Pb3Hg3S2Se4 [P4mm, #99]
functional: SCAN
remark: doubtful: it includes the strain energy of another functional's geometry
energy of formation: -0.27 eV/atom

rock-salt carborundum
functional: vdW-DF-C09
volume: 8.4 Å³/atom
lab value: SiC (R3m): volume 10.33 Å³/atom (diffraction)

Rb2MnSn2O6 [C2221]
functional: r2SCAN
largest spin moment on one atom: 4.460 μB

SbVS4 [P3m1]
functional: PBEsol
remark: doubtful: it includes the strain energy of another functional's geometry
energy of formation: -0.42 eV/atom

Zn3As2 (trizinc diarsenide) [Pn-3m, #224], at a pressure of 3 GPa
functional: LAK
remark: doubtful
density of states within about 0.2 eV of the Fermi level: 0.102 states/eV per atom

Ga6Al2P7As [P3m1]
functional: PET-OMat-S (machine-learned potential)
volume: 21.2 Å³/atom

AuSbTe2 [R3m, #160]
functional: PBE
density of states within about 0.2 eV of the Fermi level: 0.612 states/eV per atom

NbTiRu2O8 [P2/m]
functional: PET-MAD-S 1.6 (machine-learned potential)
lowest optical phonon at the zone centre (negative if imaginary): -119.8 cm⁻¹